Calculated properties

Crystal, Symmetry, System, Functional, Remark, Result, observed
Cs5Sr2As3, I4/mmm, +1.5% biaxial strain in the (100) plane, WC, -, E(ε) − E(0) 1.480 meV per atom; average in-plane stress (σxx + σyy)/2 (tensile > 0) 0.375 GPa, -
CsCl-type InRh, Pm-3m, -, DFT (PBE), -, volume per atom 17.2 Å^3/atom, volume 16.32 Å³/atom (diffraction)
monoclinic Cr7MoN8 (chromium molybdenum nitride), "Cm, #8", -, DFT (PBE), doubtful, formation energy -0.50 eV/atom, -
Ag4SiCO6, C2, -, LAK, doubtful: it includes the strain energy of another functional's geometry, formation energy -1.15 eV/atom, -
delta′-NbN, "P63/mmc, #194", -, r2SCAN meta-GGA, -, DOS within ~0.2 eV of EF 0.181 states/eV per atom, -
monoclinic HfMn3Fe3Ge6 (hafnium manganese iron germanide), "P2, #3", -1% uniaxial strain along [100], PET-OMat-S (machine-learned potential), -, E(ε) − E(0) 1.012 meV per atom; axial stress under uniaxial loading (tensile positive) -2.288 GPa, -
Ba2ZnBi2, Ibam, -, DFT (PBE), -, volume per atom 38.6 Å^3/atom, "volume 36.96 Å³/atom (200 K, diffraction)"
Ge2SSe, P21/m, -0.8% uniaxial strain along [100], rev-vdW-DF2, -, a-axis length 4.321 angstrom; lattice constant b 3.802 angstrom; cell length c 10.76 angstrom; crystallographic density Dx 4.814 g/cm^3; mean NN distance 2.496 angstrom; minimum distance from S to its nearest neighbors 2.450 angstrom, -